crystal & space group & system & experiment & theory & remark & result \\
\hline
NaCdFeF$_{6}$ & P321, #150 & - & - & PBE+U & - & highest spin magnetic moment among all atomic sites 4.430 μB \\
Cu$_{2}$FeO$_{3}$ & Pc, #7 & - & - & DFT (r2SCAN) & - & highest spin magnetic moment among all atomic sites 4.010 μB \\
TiF$_{2}$ & Fm$\bar{3}$m, #225 & - & - & DFT (PBE) & - & highest spin magnetic moment among all atomic sites 1.699 μB \\
Na$_{5}$Mn$_{6}$O$_{12}$ & P1, #1 & - & - & DFT (r2SCAN) & - & highest spin magnetic moment among all atomic sites 3.750 μB \\
MnTiO$_{2}$Br$_{2}$ & Pmm2, #25 & - & - & DFT (r2SCAN) & - & highest spin magnetic moment among all atomic sites 4.446 μB \\
EuRhGe & P213 & - & - & PBE+U & - & highest spin magnetic moment among all atomic sites 6.740 μB \\
spinel ZnMn$_{2}$O$_{4}$ & - & ε_[001] = -2.4%, uniaxial & - & DFT (PBE) & not the ground state & highest spin magnetic moment among all atomic sites 3.828 μB \\
rhombohedral perovskite CrLaO3 & - & -0.75% uniaxial strain along [0001] & unstrained CrLaO3 (Pnma): ordered moment 2.49 μB (powder, for Cr, neutron diffraction) & DFT (PBEsol) & - & highest spin magnetic moment among all atomic sites 2.527 μB; strain energy E$_{s}$ 0.511 meV per atom; uniaxial stress σ (positive in tension) -1.738 GPa \\
CaV$_{2}$SiO$_{6}$ & C2, #5 & - & - & PBE+U & - & highest spin magnetic moment among all atomic sites 1.930 μB \\
Sr$_{2}$ScMnO$_{5}$F & Pmmm, #47 & same cell size and shape as Sr$_{2}$GaMnO$_{5}$F & - & DFT (PBEsol) & - & highest spin magnetic moment among all atomic sites 2.262 μB \\
SrBi$_{2}$Mn$_{2}$O$_{8}$ & R$\bar{3}$, #148 & - & - & PBE+U & - & highest spin magnetic moment among all atomic sites 3.020 μB \\
Cs$_{2}$MnSe$_{2}$ & Ibam, #72 & - & - & WC & - & highest spin magnetic moment among all atomic sites 4.130 μB \\
SrCr$_{2}$O$_{4}$ & Pmn2$_{1}$, #31 & - & - & PBE+U & - & highest spin magnetic moment among all atomic sites 2.920 μB \\
AgNiF$_{4}$ & Cmmm, #65 & - & - & PBE+U & - & highest spin magnetic moment among all atomic sites 1.686 μB \\
V$_{3}$Au$_{2}$Zn & I$\bar{4}$2d, #122 & - & - & DFT (PBE) & - & highest spin magnetic moment among all atomic sites 1.610 μB \\
MnPTe3 & - & sheet & - & HSEsol & - & highest spin magnetic moment among all atomic sites 1.274 μB \\
A-type Nd$_{2}$O$_{3}$ & - & biaxially strained by +1.5% in the (0001) plane & Nd2O3 (P-3m1): ordered moment 1.87 μB (for Nd, give or take 0.1, at 0.28 K, by neutron diffraction, on a polycrystal) & DFT (PBE) & - & highest spin magnetic moment among all atomic sites 2.983 μB \\
Li3Co2ZnO6 & C2/m & - & - & DFT (PBEsol) & - & highest spin magnetic moment among all atomic sites 0.313 μB \\
cubic SrVO$_{3}$ & - & spins antiparallel between neighbouring (001) planes & - & DFT (PBE) & doubtful & highest spin magnetic moment among all atomic sites 0.263 μB \\
Pd$_{4}$FePt$_{3}$ & I4/mmm, #139 & same cell size and shape as Ni$_{4}$FePt$_{3}$ & - & PW91 & - & highest spin magnetic moment among all atomic sites 3.147 μB \\
Ba$_{2}$CrSi$_{2}$O$_{8}$ & Pba2, #32 & - & - & PBE+U & - & highest spin magnetic moment among all atomic sites 2.100 μB \\
HfNi$_{4}$As$_{2}$ & P4$_{2}$/mnm, #136 & - & - & DFT (PBE) & - & highest spin magnetic moment among all atomic sites 0.000 μB \\
alpha-SrMnO$_{3}$ & P6$_{3}$/mmc, #194 & biaxially strained by -1.5% in the (0001) plane & unstrained SrMnO3 (Pm-3m): ordered moment 2.6 μB (for Mn, 77 K, neutron diffraction) & DFT (PBE) & not the ground state & highest spin magnetic moment among all atomic sites 2.664 μB; strain energy E$_{s}$ 4.921 meV per atom; average of the two in-plane principal stresses (tension taken as positive) -4.214 GPa \\
Ti$_{2}$CoCu & P4/mmm, #123 & +2.25% shear, axes [100] and [001] & - & DFT (PBEsol) & doubtful & highest spin magnetic moment among all atomic sites 0.474 μB \\
La4PdNiO8 & C2/m & at 3 GPa & - & hybrid DFT (HSE06) & not the ground state & highest spin magnetic moment among all atomic sites 1.654 μB \\
CdCr$_{2}$Te$_{4}$ & Fd$\bar{3}$m, #227 & - & - & HSEsol & - & highest spin magnetic moment among all atomic sites 3.207 μB \\
Sr2MnFeO6 & Fm-3m & at 5 GPa & - & DFT (PBE) & - & highest spin magnetic moment among all atomic sites 2.814 μB \\
La$_{2}$NiTiO$_{6}$ & Fm$\bar{3}$m, #225 & - & La2NiTiO6 (P21/c): ordered moment 2.05 μB (for Ni, 1.5 K, neutron powder diffraction) & rVV10+U & - & highest spin magnetic moment among all atomic sites 1.641 μB \\
KCrV2O7 & P2/c & - & - & PBE+U & - & highest spin magnetic moment among all atomic sites 2.920 μB \\
BaCr$_{2}$Sb$_{2}$O$_{7}$ & C2, #5 & - & - & PBE+U & - & highest spin magnetic moment among all atomic sites 2.850 μB \\
CuCl$_{2}$ & - & atomically thin sheet, uniaxially strained in-plane by +1.5%, normal to a shortest lattice vector & - & PBEsol+U & doubtful: it relaxed to a cell whose proportions differ from the given one's by over 8% & highest spin magnetic moment among all atomic sites 0.557 μB; strain energy E$_{s}$ 0.223 meV per atom; uniaxial membrane stress (negative in compression) 0.179 N/m \\
BiNi$_{6}$PO$_{12}$ & F$\bar{4}$3m, #216 & - & - & PBE+U & - & highest spin magnetic moment among all atomic sites 1.670 μB \\